Within PBEsol, Al6Sb5As in Pm (+1.5% uniaxial strain along [100]) is found to have a hole mass (harmonic mean over directions) of 0.170 m_e, an energy relative to the unstrained cell of 1.582 meV/atom and a uniaxial stress, positive in tension of 1.210 GPa.
LiCuO₂ in R3̄m was studied in PBEsol (remark: not the ground state; doubtful), where its energy relative to the C2/m structure equals 77.48 meV/atom.
Within r2SCAN+rVV10, LiNbO3-type magnesium metasilicate is found to have an elastic Debye temperature of 1023 K. Experiment gives MgSiO3 (enstatite, Pbca) a Debye temperature of 731 K (from elastic constants, from room-temperature mean sound velocity).
Within BLYP, Ta in Fm-3m is found to have a volume of 19.2 Å³/atom. When Ta (P-421m) is measured, the volume is 18.34 Å³/atom (diffraction).
Cu4InGa3O8 in P-3m1 (+2% biaxial strain in the (10-10) plane, other dimensions held) was studied in PBEsol (remark: doubtful), where its hole mass (harmonic mean over directions) equals 1.831 m_e.
Within PBE+D3(BJ), Hf₂SSeTe₂ in Cm is found to have a shortest distance from Hf to its first shell of neighbours of 2.521 Å and a longest distance from Hf to its first shell of neighbours of 2.884 Å.
CeTi₂Ga₂Sb in P4mm was studied in PBE, where its density equals 6.362 g/cm³, its mean distance to the nearest neighbour equals 2.794 Å, its lattice constant a equals 4.090 Å, its lattice constant c equals 7.757 Å and its mean distance from the Ga site to its first shell of neighbours equals 2.812 Å.
Within PBEsol, 3C-carborundum is found to have an energy relative to the P63mc (form 1) structure of 1.39 meV/atom.
Within HSE06@PBE, a sheet of Mo₂SSe₃ is found to have a calculated smallest direct gap of 2.106 eV.
WMo3S4Se4 in Cm (+1.5% uniaxial strain along [001]) was studied in GFN1-xTB (tight binding) (remark: doubtful), where its hole mass (harmonic mean over directions) equals 2.185 m_e.
Within LDA, MgSn₃O₄ in P4mm is found to have a mean electron mass of 0.42 m_e.
Within PET-OMat-S (machine-learned potential), MoPdSi in F4̄3m is found to have an elastic constant C11 of 111.6 GPa, an elastic constant C12 of 148.7 GPa and an elastic constant C44 of -20.86 GPa.
MgCuP in Pnma (+2% equibiaxial strain in (100)) was studied in r2SCAN+rVV10, where its calculated smallest direct gap equals 1.064 eV.
Within PBEsol, Sr2SnTiO6 in P4/mmm is found to have a volume of 12.6 Å³/atom.
InGaO3 in R-3 (+0.8% biaxial strain in the (0001) plane) was studied in PBEsol, where its mean electron mass equals 0.17 m_e.
Within BLYP, rutile hafnium(IV) oxide (remark: doubtful: it includes the strain energy of another functional's geometry) is found to have an energy relative to the C2/m structure of -3.14 meV/atom.
ScInAlN₃ in C2/m was studied in LDA, where its lattice constant a equals 13.39 Å, its lattice constant b equals 3.142 Å, its lattice constant c equals 6.207 Å, its density equals 5.967 g/cm³, its mean distance to the nearest neighbour equals 2.084 Å and its β of the conventional cell equals 102.9 °.
MnNiAs₂S₆ in C2 was studied in rev-vdW-DF2, where its volume equals 18.6 Å³/atom.
Within PW91, TiW₂NbSi₄ in Pmm2 is found to have a density of states within about 0.2 eV of the Fermi level of 0.463 states/eV per atom.
Within MACE-MPA-0 (machine-learned potential), CdHfSi2O7 in C2 is found to have an energy of formation of -2.88 eV/atom.
ε-diindium trisulfide was studied in HSE06, where its calculated band gap equals 1.20 eV. Measurements on In2S3 (β, I41/amd) find a band gap of 2.0 eV (direct).
HfMoS₄ in Pm (+1% equibiaxial strain in (001)) was studied in PBE+D3(BJ), where its volume equals 19.1 Å³/atom.
KLaHf₂O₆ in Pmm2 was studied in PBE, where its volume equals 14.1 Å³/atom.
Within PBEsol, Ni₈CN in P4/mmm (opposite spins on successive (100) layers) (remark: doubtful: it includes the strain energy of another functional's geometry) is found to have an energy relative to the ferromagnetic start of 0.05 meV per Ni atom.